Simulation summary

According to r²SCAN, Ti3Nb2Mo [P21/m] has a mean atomic volume of 17 Å3/atom. According to r²SCAN, TiCuSi [Pnma] has an average energy of a set of vacancies of 1.87 eV. At the HSEsol level, Be<sub>8</sub>Si<sub>8</sub>Sb<sub>15</sub>As [C2] shows a magnetic moment per atom of 0.0 Bohr magnetons per atom. At the r2SCAN+rVV10 level, LiAcBi [P-6m2] shows a magnetic moment per atom of 0.3 Bohr magnetons per atom. At the r²SCAN level, Sb4Te2Se [R-3m] shows a minimum swap energy ΔE<sub>swap</sub> over pairs of unlike atoms of 0.44 eV. According to DFT-LDA, kotulskite (palladium monotelluride) [P6<sub>3</sub>/mmc] has a mean atomic volume of 21 Å3/atom. Experimentally, it has a volume of 21.17 Å³/atom (diffraction). At the the study of adsorption in HSE06 (starting from r2SCAN's structures) level, the Zr<sub>5</sub>Ge<sub>3</sub>(10-10) surface [P6<sub>3</sub>/mcm] shows an E<sub>ads</sub>(O) from HSE06 of -3.539 eV. According to r²SCAN, NbRh<sub>2</sub> [Cmmm] has an enthalpy of formation of -0.6 eV/atom.